DFT results

Crystal  Space group  Case  Method  Theoretical band gap [eV]  measured
monoclinic Sn<sub>2</sub>PtS<sub>6</sub>  No. 12  (001) biaxial strain, ε = -1%  vdW-DF-cx  1.41  -
rhombohedral SbGaS<sub>3</sub>  No. 160  -  r2SCAN0  1.81  -
orthorhombic MnAl<sub>2</sub>Ge  No. 63  -  DFT-PBEsol  0.00  -
low-temperature monoclinic BaBiO<sub>3</sub>  No. 14  -  DFT-HSE06  0.68  -
monoclinic BaCoSeSO<sub>8</sub>  No. 8  two-up, one-down spin sequence  DFT-HSE06  4.09  -
rhombohedral VSn<sub>2</sub>S<sub>6</sub>  No. 148  -  DFT-HSE06  0.00  -
tetragonal Ti<sub>3</sub>Cr<sub>2</sub>C<sub>2</sub>N<sub>3</sub>  No. 107  -  MS1  0.00  -
MgCdZnHgTe4  Pmm2  +2% uniaxial strain along [010], other dimensions held  DFT-r2SCAN  0.99  -
rhombohedral Pb<sub>2</sub>Sn<sub>2</sub>MgSe<sub>5</sub>  No. 160  -  DFT-HSE06  0.30  -
monoclinic B<sub>2</sub>SbAs  No. 8  +1% uniaxial strain parallel to [100]  r2SCAN-L  0.70  -
Ga2Al5P7  R3m  +1% uniaxial strain along [11-20]  DFT-HSE06  2.17  -
α-NiMoO<sub>4</sub>  -  -  optB88-vdW  1.19  band gap = 2.35 eV (monoclinic alpha-NiMoO4, powder, UV-Vis absorption)
triclinic Y<sub>2</sub>TaNbO<sub>8</sub>  No. 2  -  B3PW91  5.42  -
triclinic Cd<sub>2</sub>SnSiAs<sub>2</sub>Sb<sub>2</sub>  No. 1  -  DFT-HSE06  0.57  -
orthorhombic Sr<sub>2</sub>Co<sub>2</sub>In  No. 71  magnetic moments reversed on every other (001) plane  DFT-PBEsol  0.00  -
trigonal MgHgBeS<sub>3</sub>  No. 156  -  PBE0  2.94  -